## Bi₅Sb₃ in R3m, -1.6% uniaxial strain along [11-20]
r2SCAN meta-GGA results
length of lattice vector a: 8.939 Å
lattice parameter c: 12.22 Å
ρ: 8.398 g cm⁻³
mean nearest-neighbor separation: 2.994 Å
shortest center-to-vertex distance in the Sb coordination polyhedron: 2.985 Å
distance from Sb to its farthest first-shell neighbor: 3.007 Å

## In₄Se₃S in P3m1, -0.5% uniaxial strain along [1-100]
MACE-MPA-0+D3(BJ) (machine-learned potential) results
volume: 29.4 Å3/atom

## Zr2TiVC4 in Pmmm
revPBE results
remark: doubtful: it includes the strain energy of another functional's geometry
E_form: -0.69 eV/atom

## SnGe5N8 in R-3m, -1% uniaxial strain along [1-100]
HSE06@PBE results
calculated minimum direct energy gap: 2.184 eV

## PtNiGeSi in Pmn2₁
DFT (PBEsol) results
total DOS at the Fermi energy: 0.310 states/eV per atom

## FeCdIn₈ in C222, +5.4% shear strain between [010] and [100]
DFT (PBEsol) results
calculated band gap: 0.00 eV

## PtNi6Al in P4/mmm
revTPSS results
electronic density of states near the Fermi level (within about 0.2 eV): 1.323 states/eV per atom
spin polarisation in the vicinity of the Fermi level: -58.93 %
maximum site-projected spin moment: 0.379 Bohr magnetons

## Ca₅Ge₃H in I4/mcm, +2.25% shear strain between [100] and [001]
PBE+D3(BJ) results
E_strain: 1.247 meV atom⁻¹
shear stress τ: 0.785 GPa

## Y2Sc2InN5 in I4/mmm, +1% biaxial strain in the (001) plane
DFT (PBE) results
calculated minimum direct energy gap: 0.365 eV

## PbGe₂Te₃ in P3̄m1, +1% biaxial strain in the (0001) plane, other dimensions held
DFT (PBE) results
calculated band gap: 0.63 eV

## InGa₂AlO₆ in Cm
PBEsol+D3(BJ) results
conduction-band effective mass: 0.24 m₀

## Mg2SnGeO6 in R3, on the lattice of Mg2TiGeO6
revPBE results
calculated band gap: 3.37 eV

## Cd6Te5Se in P31m, +0.8% biaxial strain in the (0001) plane
DFT (PBE) results
harmonic mean of the directional hole effective masses: 0.144 m₀
E_strain: 0.705 meV atom⁻¹
average in-plane stress (tensile positive): 0.521 GPa

## HfZrGeSiO₈ in I4̄, -1.6% biaxial strain in the (001) plane
DFT (PBE) results
length of lattice vector a: 4.759 Å
lattice parameter c: 10.80 Å
ρ: 6.768 g cm⁻³
mean nearest-neighbor separation: 1.785 Å
shortest center-to-vertex distance in the O coordination polyhedron: 1.663 Å
distance from O to its farthest first-shell neighbor: 1.774 Å

## HfVMn in Imma, +1% uniaxial strain along [001]
WC results
volume: 14.8 Å3/atom

## HgZnS₂ in P2, +2.4% uniaxial strain along [001]
HSE06@PBE results
calculated band gap: 1.17 eV

## AgCu₃Pd₂Sn₂ in R3m
DFT (PBEsol) results
volume: 15.3 Å3/atom

## Cs₂CuScCl₆ in P3̄m1
PET-OMAD-S (machine-learned potential) results
B0: 17 GPa

## K₂NiO₂ in I4/mmm, -3.6% biaxial strain in the (001) plane
TASK results
maximum site-projected spin moment: 1.432 Bohr magnetons

## InScZnO₄ in R3m
DFT-LDA results
ρ: 5.607 g cm⁻³
mean nearest-neighbor separation: 2.009 Å
length of lattice vector a: 3.371 Å
lattice parameter c: 26.11 Å
Sc-site bond length averaged over the 5 nearest neighbours: 2.005 Å

## PbTiO2S in P4/mmm
DFT (PBEsol) results
calculated band gap: 0.17 eV

## hexagonal close-packed thulium, +3% biaxial strain in the (0001) plane
DFT-LDA results
volume: 29.7 Å3/atom
lab value: unstrained Tm (P63/mmc): volume = 30.27 Å³/atom (diffraction)

## H₂CdO₂, freestanding sheet, -1% biaxial strain in its plane
DFT (PBEsol) results
ionization energy: 4.26 eV

## TaMoS₄ in P6̄m2, +2% biaxial strain in the (0001) plane
PBE+D3(BJ) results
strain component in the direction normal to (0001): -0.449 %

## In₅GaP₆ in P3m1, +1.5% uniaxial strain along [0001]
DFT (PBEsol) results
conduction-band effective mass: 0.05 m₀

## Zr₃CN₂ in C2/m
r2SCAN meta-GGA results
length of lattice vector a: 10.37 Å
lattice constant b: 4.622 Å
lattice parameter c: 6.550 Å
ρ: 6.995 g cm⁻³
mean nearest-neighbor separation: 2.305 Å

## ErAs in Fm-3m
PW91 results
electronic density of states near the Fermi level (within about 0.2 eV): 5.235 states/eV per atom
mean Fermi velocity ⟨vF⟩: 0.592 10⁵ m/s
spin polarisation in the vicinity of the Fermi level: -95.12 %
maximum site-projected spin moment: 2.678 Bohr magnetons

## TiCuAl₂ in Pmn2₁
PET-OMat-S (machine-learned potential) results
E_form: -0.30 eV/atom

## Ta2O5 in Cmmm, +1.6% biaxial strain in the (001) plane
DFT-LDA results
length of lattice vector a: 3.883 Å
lattice constant b: 13.16 Å
lattice parameter c: 3.842 Å
ρ: 7.478 g cm⁻³
mean nearest-neighbor separation: 1.947 Å
shortest center-to-vertex distance in the O coordination polyhedron: 1.922 Å
lab value: unstrained Ta2O5 (orthorhombic): density = 8.02 g/cm³ (theoretical density)

## MnFe₂Ni in P4/mmm
revPBE results
remark: doubtful
electronic density of states near the Fermi level (within about 0.2 eV): 0.968 states/eV per atom
mean Fermi velocity ⟨vF⟩: 3.317 10⁵ m/s
spin polarisation in the vicinity of the Fermi level: 13.52 %
maximum site-projected spin moment: 1.728 Bohr magnetons

## sinoite (disilicon dinitride oxide), -2% biaxial strain in the (001) plane
GW (G0W0@PBE) results
calculated band gap: 7.45 eV

## Ca₂ZnCl₆ in C2/m
PBE+D3(BJ) results
ρ: 2.619 g cm⁻³
mean nearest-neighbor separation: 2.548 Å
length of lattice vector a: 6.755 Å
lattice constant b: 11.74 Å
lattice parameter c: 6.152 Å
lattice parameter β (conventional cell): 111.4 deg